Calculated properties

Within HSE06@PBE, h-BN (P63/mmc) is found to have a calculated smallest valence-to-conduction band gap at the same k-point of 4.805 eV. As measured, BN (hexagonal layered, P63/mmc) has a smallest direct gap of 6.36 eV (film, 300 K, photocurrent excitation spectroscopy).

Within rev-vdW-DF2, orthorhombic ordered Mo₀.₇₅W₀.₂₅Te₂ (Imm2) (remark: doubtful) is found to have an electron band mass of 0.48 m_e.

Within DFT-PBEsol, InAlSb2 (R3m) (at 8 GPa) is found to have a lattice parameter along the a axis of 4.300 Å, a unit-cell parameter c of 21.07 Å, a calculated density of 5.690 g cm⁻³, a mean nearest-neighbor separation of 2.598 Å and a Sb-site bond length averaged over the 4 nearest neighbours of 2.635 Å.

Within DFT-PBEsol, rhombohedral Hf₂V₃N₅ (R3̄m) is found to have an average DOS within approximately ±0.2 eV of the Fermi level of 0.662 states/eV per atom.

γ-Nb₅Si₃ was studied in DFT (LDA) (remark: doubtful: the average over energy may be far from the value at the Fermi level itself, and can even change the other way), where its average DOS within approximately ±0.4 eV of the Fermi level equals 0.692 states/eV per atom.

Au was studied in DFT-PBE, where its bulk modulus equals 143 GPa. In experiments on it, the bulk modulus is 165 GPa (typical value).

Within LAK, TaHf5C4Si2 (P-3m1) (remark: doubtful: it includes the strain energy of another functional's geometry) is found to have a heat of formation of -0.82 eV/atom.

C2Si (P3m1) was studied in PET-OMat-S (machine-learned potential), where its second-order elastic constant C44 equals 186.8 GPa, its Poisson's ratio ν_H in the Hill approximation equals 0.180, its empirically estimated Vickers hardness equals 30.02 GPa, its longitudinal wave speed c_L in a polycrystal equals 12.62 km s⁻¹, its S-wave velocity of the polycrystalline material equals 7.878 km s⁻¹ and its elastic Debye temperature θ_D equals 1242 K.

tetragonal Ba₂BiNbO₆ (P4/mmm) (under 2.5 GPa) was studied in DFT-r2SCAN, where its lattice parameter along the a axis equals 4.267 Å, its unit-cell parameter c equals 8.522 Å, its calculated density equals 7.197 g cm⁻³, its mean nearest-neighbor separation equals 2.242 Å, its shortest center-to-vertex distance in the Nb coordination polyhedron equals 1.915 Å and its longest Nb bond length in the first coordination shell equals 2.134 Å.

orthorhombic NaCoO₂ (Pmmn) was studied in MACE-MPA-0+D3(BJ) (machine-learned potential), where its average volume per atom equals 10.3 Å3/atom.

cubic CaTaSbO₆ (F4̄3m) was studied in DFT-PBEsol, where its calculated density equals 6.091 g cm⁻³, its mean nearest-neighbor separation equals 2.043 Å, its lattice parameter along the a axis equals 7.821 Å and its Sb-site bond length averaged over the 6 nearest neighbours equals 1.959 Å.

LiBiGe2O6 (P4/mmm) (at 3 GPa) was studied in DFT-PBE, where its lattice parameter along the a axis equals 3.752 Å, its unit-cell parameter c equals 7.633 Å, its calculated density equals 7.063 g cm⁻³, its mean nearest-neighbor separation equals 2.024 Å, its shortest center-to-vertex distance in the Ge coordination polyhedron equals 1.809 Å and its longest Ge bond length in the first coordination shell equals 2.007 Å.

monoclinic Lu₄O₃Se₃ (Cm) was studied in revPBE+D3(BJ), where its calculated band gap E_g equals 1.78 eV.

Within DFT-PBE, an atomically thin sheet of GeBiSbTe₄ (remark: doubtful) is found to have a CBM depth below vacuum of 4.87 eV.

Within r2SCAN0, GaAs is found to have a calculated smallest valence-to-conduction band gap at the same k-point of 1.905 eV. In the lab, GaAs (F-43m) shows a band gap of 1.35 eV (ZnS type, 298 K).

An atomically thin sheet of CaPb₃I₈ (both in-plane lattice constants changed by +3%) was studied in DFT-PBE (remark: without LO-TO splitting), where its highest optical phonon frequency at Γ equals 152 cm^-1.